Within HISS, NaAlSiSe₄ (I4̄) is found to have a computed bandgap energy Eg from HISS of 4.17 eV and a computed excess of the smallest direct bandgap over the fundamental bandgap at the HISS level of 0.06 eV. Within DFT (r2SCAN), YbMgSi (Pnma) is found to have a volume of 22 Å³/atom. LiCuZnGeS₄ (I4̄) was studied in hybrid DFT (HSE06), where its magnetic moment equals 0.0 μ_B/atom. CaGe₃₈TcTe₈Se₃₂ (P1) was studied in DFT (r2SCAN), where its formation enthalpy equals -0.2 eV atom⁻¹. Within DFT (r2SCAN), AgAu₃Sc₄O₈ (R3̄m) is found to have a density ρ of 7.58 g/cm^3, a formation energy with respect to competing phases of 10 meV per atom and a cohesive energy of 5.69 eV atom⁻¹. Within hybrid DFT (HSE06), Be₂SiCN₄ (Pc) is found to have a volume of 7 Å³/atom. Within DFT (r2SCAN), a (110) slab of Ta₃Ga₂N (P4₁32) is found to have an E_vac − EF of 4.2 eV. Within DFT (PBEsol), ScRhZrRuTe₂ (R3m) is found to have a volume of 20 Å³/atom. Within DFT (r2SCAN), the (001) surface of SrCu9Si4 (I4/mcm) is found to have an E_surf of 1.4 J/m². calcia (P6₃/mmc) was studied in DFT (r2SCAN), where its formation enthalpy equals -3.2 eV atom⁻¹. When CaO (Fm-3m) is measured, the formation enthalpy is -635 kJ/mol (298 K, Kubaschewski thermochemical tables). Within DFT (r2SCAN), a (101) slab of Nb₇Mo₂O₉ (P4/mmm) is found to have an E_surf of 2.0 J/m². CdZnBe2Te4 (Pmn21) was studied in r2SCAN+rVV10, where its volume equals 27 Å³/atom.